Calculated properties

Crystal; Space group; Case; Functional; Remark; Result; experiment
Ge3SeTe2; C2/c; -; r²SCAN; -; V/N 25.2 Å³ per atom; -
Ti2ZrS2Se4; C2, monoclinic; -; rVV10; without LO-TO splitting; highest phonon wavenumber at q = 0 (without LO–TO splitting) 311 cm-1; -
HgCd3STe3; R3m, rhombohedral; -; GGA-PBEsol; -; V/N 31.8 Å³ per atom; -
Zn4CdS5; R3m, rhombohedral; -; Stillinger-Weber (force field); -; lowest optical-branch frequency at the BZ center (negative for an imaginary mode) 46.77 cm-1; -
Pd4S; P-421c; -; r²SCAN; without LO-TO splitting; highest phonon wavenumber at q = 0 (without LO–TO splitting) 313 cm-1; -
ZnTiF6; R-3; -; r²SCAN; -; "unit-cell parameter a 5.146 Å; unit cell dimension c 13.52 Å; density 3.653 g cm⁻³; average nearest-neighbor distance ⟨d_NN⟩ 1.890 Å"; -
Sn2Ir2Cd; P-3m1, trigonal; -; GGA-PBEsol; -; "elastic stiffness coefficient c33 251.9 GPa; elastic stiffness coefficient c44 56.79 GPa; Poisson's ratio ν_H in the Hill approximation 0.346; longitudinal acoustic velocity (polycrystalline average) 4.128 km/s; transverse acoustic velocity v_T in polycrystalline form 2.001 km/s; Debye temperature derived from elastic moduli 250.2 K"; -
ZnS; P63mc; at 10 GPa; Stillinger-Weber (force field); -; V/N 18.4 Å³ per atom; ZnS (8-layer polytype, P63mc) at ambient pressure: volume = 19.71 Å³/atom (diffraction)
CrZr2N; P-3m1, trigonal; -; HSE; -; computed E_g 0.00 eV; -
α-PbO2-type tin dioxide; -; -; HSE06+BSE; -; n_BSE(589 nm) 2.135; SnO2 (P42/mnm): refractive index = 2.04
diniobium carbide (Nb2C); P-3m1, trigonal; -2.4% uniaxial strain along [0001]; MS1; -; computed E_g 0.00 eV; unstrained NbC0.5 (alloy, orthorhombic): band gap = 0 eV (a metal, no gap)
L12 Cu3Ag; -; -; HSEsol; -; computed E_g 0.00 eV; -
PdRu2Hf3; P4/mmm, tetragonal; -; GGA-PBEsol; -; computed E_g 0.00 eV; -
PtNb; P4/nmm, tetragonal; -; PET-OMAD-S (machine-learned potential); -; V/N 16.2 Å³ per atom; -
Si4GeC3; P-43m, cubic; -; r²SCAN; -; "density of states within about 0.4 eV of the Fermi energy 0.144 states/eV per atom; ω_max(Γ) of the simulation cell 664.1 cm-1; mixing enthalpy with respect to F-43m SiC and F-43m SiGe 424.7 meV atom⁻¹"; -
SrCuGe2; R-3m; -; MACE-MPA-0 (machine-learned potential); -; lowest optical-branch frequency at the BZ center (negative for an imaginary mode) 95.00 cm-1; -